Computed values

Formula & Space group & System & Functional & Mean atomic volume [Å³ per atom] & measured \\
\hline
beta-quartz-type beryllium difluoride & - & - & PET-OMat-S (machine-learned potential) & 12.6 & volume = 12.43 Å³/atom (diffraction) \\
TiGeSi & F222 & -2% uniaxial strain parallel to [001] & DFT-PBE & 15.0 & - \\
HfZn2Al & P4/mmm & - & DFT-PBEsol & 15.9 & - \\
chalcopyrite copper indium selenide & I-42d & +0.8% (100) biaxial strain & PET-OMat-S (machine-learned potential) & 25.5 & unstrained CuInSe2 (I-42d): volume = 24.30 Å³/atom (293 K, diffraction) \\
InBNP & P-6m2 & - & PBE+D3(BJ) & 17.1 & - \\
ScIn3N4 & Pm-3m & -4.5% (001) biaxial strain & MACE-MPA-0+D3(BJ) (machine-learned potential) & 11.8 & - \\
spinel cadmium indium oxide & - & +1.5% (110) biaxial strain & PET-OMat-S (machine-learned potential) & 14.8 & unstrained CdIn2O4 (Fd-3m): volume = 13.75 Å³/atom (diffraction) \\
Ba2ZrFeO6 & Fm-3m & at 6 GPa & MACE-MPA-0 (machine-learned potential) & 13.6 & - \\